DFT results

BP (#187) | r²SCAN+rVV10 | compression modulus: 71 GPa [observed: BP (F-43m): bulk modulus = 173 GPa]
Li3SbS4 (#217) | hybrid DFT (HSE06) | computed energy gap: 2.99 eV
MoSiC2 (#115), +2% (001) biaxial strain | WC | density of states N(E) averaged over approximately E_F ± 0.2 eV: 0.670 states/eV per atom | average Fermi velocity: 3.890 10⁵ m/s
W2V2S7Se (Pm) | PBE+D3(BJ) | density of states N(E) averaged over approximately E_F ± 0.4 eV: 0.316 states/eV per atom | spin polarization near the Fermi level: -20.97 % | max. atomic spin moment m_s: 0.682 μB
ordered Sn0.0625Ge0.0625Si0.875 (#111) | SCAN (remark: doubtful: it includes the strain energy of another functional's geometry) | formation energy per atom: 0.05 eV/atom
wurtzite HgTe, same cell size and shape as CdTe | DFT (PBE) | Voigt–Reuss–Hill shear modulus: 12.58 GPa | isotropic Young's modulus in the Voigt–Reuss–Hill (VRH) scheme: 33.90 GPa | elastic stiffness c11: 54.99 GPa | elastic stiffness c12: 31.47 GPa | elastic stiffness c13: 23.69 GPa | elastic stiffness c33: 65.29 GPa [observed: unstrained HgTe (F-43m): shear modulus = 14.7 GPa, Young's modulus = 39.4 GPa (290 K, Hill average from single-crystal stiffnesses)]
HfLi8O6 (#148), at a pressure of 3 GPa | DFT (PBEsol) | average volume per atom: 8.5 Å³ per atom
WSSe, sheet | WC | work function Φ: 5.30 eV
GaInY3N5 (#160) | r²SCAN+rVV10 | electron effective mass m*: 0.46 mₑ
ZnMgNa2As2 (#115), +1% (001) biaxial strain | PET-MAD-S 1.6 (machine-learned potential) | minimum optical phonon frequency ω_min at the Γ point (imaginary modes negative): 99.91 1/cm
layered hexagonal AlN (#194), uniaxially strained by +2.4% along [0001] | MACE-MPA-0+D3(BJ) (machine-learned potential) | strain-induced change in total energy: 3.740 meV/atom | uniaxial stress (tension positive): 5.021 GPa
In2AlAsSb2 (P3m1), at 4 GPa | PBE0 | computed direct band gap: 0.947 eV
Cr2Bi2Cs2O7 (#12) | PBE+U | total magnetic moment per atom: 0.00 Bohr magnetons per atom
YIn2AlN4 (I-4m2) | PET-OMAD-S (machine-learned potential) | minimum optical phonon frequency ω_min at the Γ point (imaginary modes negative): -234.8 1/cm
SnGeO4 (P21/c), -0.75% biaxial strain in the (100) plane | DFT (PBE) | strain-induced change in total energy: 1.384 meV/atom | avg. in-plane stress (+ = tension): -2.325 GPa
Sr3HfZr2O9 (Cmmm) | DFT (PBEsol) | electron effective mass m*: 0.48 mₑ